Simulation summary

Crystal  Space group  Case  Functional  Computed band gap E_g [eV]  experiment
r-BN  R3m  +3% uniaxial strain along [11-20]  LDA (VWN)  3.77  unstrained BN (3-layer polytype, R3m): optical gap 5.95 eV (8 K, micro-photoluminescence)
Cs2F6Pd  Fm-3m  -  PBEsol  2.26  -
LiAgPb2I6  R3  -  PBE0-1/3  4.17  -
Se3TeTiW  P3m1  -  vdW-DF3-opt2  0.00  -